First-principles data

CuPdCo2O4 (P2/m); TM; reflectance at 589 nm 37.96 %; extinction coefficient at 589 nm 1.844; RI at 193 nm 1.600; extinction coefficient at 193 nm 1.877
CaAuAs (#187), -2.4% uniaxial strain along [1-100]; PBEsol; reflectance at 589 nm 46.02 %; RI at 589 nm 3.625; extinction coefficient at 589 nm 2.339; RI at 193 nm 1.649; extinction coefficient at 193 nm 1.722
AuHg2InS4 (Cm); r2SCAN+D4; reflectance at 589 nm 24.08 %; RI at 589 nm 2.811; extinction coefficient at 589 nm 0.535; RI at 193 nm 2.129; extinction coefficient at 193 nm 1.395
Cu2Ni (#164); PBEsol; reflectance at 589 nm 66.14 %; RI at 589 nm 1.942; extinction coefficient at 589 nm 3.779; RI at 193 nm 1.107; extinction coefficient at 193 nm 1.833
Nb2WO8 (#8); PBEsol; reflectance at 589 nm 21.16 %; RI at 589 nm 2.703; extinction coefficient at 589 nm 0.021; RI at 193 nm 1.272; extinction coefficient at 193 nm 1.157
Hf3NbC2Si2 (P-3m1), P-3m1 order with 0% unlike pairs; r2SCAN; reflectance at 589 nm 51.36 %; RI at 589 nm 3.492; extinction coefficient at 589 nm 2.922; RI at 193 nm 2.024; extinction coefficient at 193 nm 2.042
ScAl4N5 (Immm); M11; reflectance at 589 nm 9.896 %; RI at 589 nm 1.918; extinction coefficient at 589 nm 0.000; RI at 193 nm 2.043; extinction coefficient at 193 nm 0.000 [experiment: Al0.8Sc0.2N (wurtzite, P63mc): refractive index = 2.124 (film, at 1550 nm, in the basal plane, prism coupling)]
CuMoO4 (#125); r2SCAN; reflectance at 589 nm 20.90 %; RI at 589 nm 2.599; extinction coefficient at 589 nm 0.436; RI at 193 nm 2.138
Zr2Ru6C (#225); LAK; reflectance at 589 nm 48.83 %; RI at 589 nm 3.968; extinction coefficient at 589 nm 2.518; RI at 193 nm 1.459; extinction coefficient at 193 nm 2.771
SrPbMgH6 (#156), +3.6% shear strain between [0001] and [1-100]; HSE06+BSE; reflectance at 589 nm 25.87 %; RI at 589 nm 3.070
Ta4FeP (#124), +2.4% biaxial strain in the (001) plane; r2SCAN; reflectance at 589 nm 55.22 %; RI at 193 nm 1.929
TiIr (Pm-3m); LDA; reflectance at 589 nm 46.90 %; RI at 589 nm 3.963; extinction coefficient at 589 nm 2.285; RI at 193 nm 1.104; extinction coefficient at 193 nm 2.496